Computed values

ThMn12-type Be₁₂Ti; DFT (PBE); C33: 292 GPa; C44: 127 GPa; C66: 116 GPa
cubic Y₂O₃ (space group No. 206); RPBE; E_f: -3.41 eV per atom; vs measured: formation enthalpy -1907 kJ/mol (298 K)
Mo₂FeBi₃O₁₂ (space group No. 15); PBE0; E_f: -1.65 eV per atom
Tl₂TeBr₆ (space group No. 128); B3LYP; E_f: -0.68 eV per atom
Rb₄GeP₄S₁₂ (space group No. 15), on the r2SCAN+rVV10 structure; B3LYP; calculated direct band gap: 3.48 eV
demicheleite-(Br) (BiSBr) (space group No. 62); optB88-vdW; E_f: -0.60 eV per atom; vs measured: formation enthalpy -168.2 kJ/mol (powder, 298 K, decomposition pressure measurements)
ReK₂H₉ (space group No. 189); revPBE+D3; volume per atom: 11.6 Å3/atom; vs measured: volume 12.23 Å³/atom (diffraction)
geversite (PtSb₂); vdW-DF2; C33: 146 GPa; C44: 29.3 GPa; C66: 29.3 GPa; vs measured: C44 59 GPa (pyrite, single crystal, 298 K, ultrasonic pulse-echo)
Cu₂SrO₂ (space group No. 141); r2SCAN0; volume per atom: 14.5 Å3/atom
filled skutterudite Os₄CeP₁₂; r2SCAN+D3; volume per atom: 15.4 Å3/atom
FeB-type MnB (space group Pnma); rev-vdW-DF2; lattice parameter a: 5.419 angstrom; b-axis length: 2.972 angstrom; lattice parameter c: 4.097 angstrom; vs measured: a = 5.56, b = 2.977, c = 4.145 Å (diffraction, on the paper's own axes)
stannite ZnCu₂GeSe₄; hybrid DFT (HSE06); volume per atom: 22.1 Å3/atom; vs measured: volume 21.73 Å³/atom (diffraction)
ferroelectric NbLiO₃; r2SCAN+D4; bulk modulus K: 120 GPa; vs measured: bulk modulus 112 GPa
CdGdCsSe₃ (space group No. 63); DFT (r2SCAN); volume per atom: 32.5 Å3/atom; vs measured: volume 31.48 Å³/atom (153 K, diffraction)
AlCe₃ (space group No. 194); DFT-LDA; E_f: -0.10 eV per atom; vs measured: formation enthalpy -108 kJ/mol (powder, 300 K, direct isoperibol calorimetry)
Ba3MgTa2O9 (space group P-3m1); DFT (PBEsol); ε(0): 30.6; vs measured: static permittivity 25 (polycrystal, microwave permittivity)
In₂Zn₃S₆ (space group No. 156); r2SCAN+D3; calculated bandgap energy: 0.35 eV; vs measured: band gap 2.74 eV (powder, diffuse reflectance)
MgSiO₃ ilmenite; revPBE+D3; bulk modulus K: 200 GPa; vs measured: bulk modulus 212 GPa (ilmenite, Brillouin scattering)
tetragonal WSi₂ (space group No. 139); rVV10; volume per atom: 13.9 Å3/atom; vs measured: volume 13.48 Å³/atom (diffraction)
hexagonal close-packed Zr; DFT (PBEsol); lattice parameter a: 3.184 angstrom; lattice parameter c: 5.116 angstrom; vs measured: a = 3.23, c = 5.15 Å (α, hcp, phase stable below 840 C)
SnF₄ (space group No. 139); r2SCAN+D4; lattice parameter a: 4.069 angstrom; lattice parameter c: 7.774 angstrom; vs measured: a = 4.048, c = 7.93 Å (SnF4 type)
NiGd (space group No. 63); r2SCAN0 (remark: in its own antiferromagnetic order); net magnetization: 0.00 μB/atom; vs measured: saturation moment per atom 3.6 μB (orthorhombic CrB type, earlier magnetization measurement)
pyrite-type SiAs₂ (space group No. 205); DFT (PBE); E_f: 0.04 eV per atom; vs measured: SiAs2 (Pbam): formation enthalpy -11.1 kJ/mol (298 K, direct synthesis drop calorimetry)
Ag₂Gd (space group No. 139); rev-vdW-DF2; volume per atom: 21.7 Å3/atom; vs measured: volume 21.84 Å³/atom (diffraction)
AlSb; vdW-DF3-opt2; bulk modulus K: 52 GPa; vs measured: bulk modulus 57.3 GPa (4-coordinated)
1T-SnS₂; DFT (r2SCAN) (remark: of the electrons alone, at long wavelengths); optical refractive index: 2.48; n_max − n_min: 0.602; vs measured: refractive index 2.16 (along c), size of the birefringence 0.69 (CdI2 type, single crystal, at 690 nm)
chalcopyrite CuGaS2 (space group I-42d); r2SCANh; bulk modulus K: 86 GPa; vs measured: bulk modulus 96 GPa (chalcopyrite)
K₄Si₂₃ clathrate; SCAN; lattice parameter a: 10.252 angstrom; vs measured: a = 10.275 Å (clathrate I)
RhAs₃ (space group No. 204); B3LYP; C33: 226 GPa; C44: 76.8 GPa; C66: 76.8 GPa
alabandite (MnS); r2SCANh; lattice parameter a: 5.194 angstrom; vs measured: a = 5.192 Å (NaCl type (B1), 130 K)
inverse spinel Fe₂MgO₄ (space group No. 74); PBE+U; volume per atom: 10.8 Å3/atom; vs measured: Fe2MgO4 (P4122): volume 9.98 Å³/atom (diffraction)
L21 GaVMn₂; DFT (r2SCAN); E_f: -0.31 eV per atom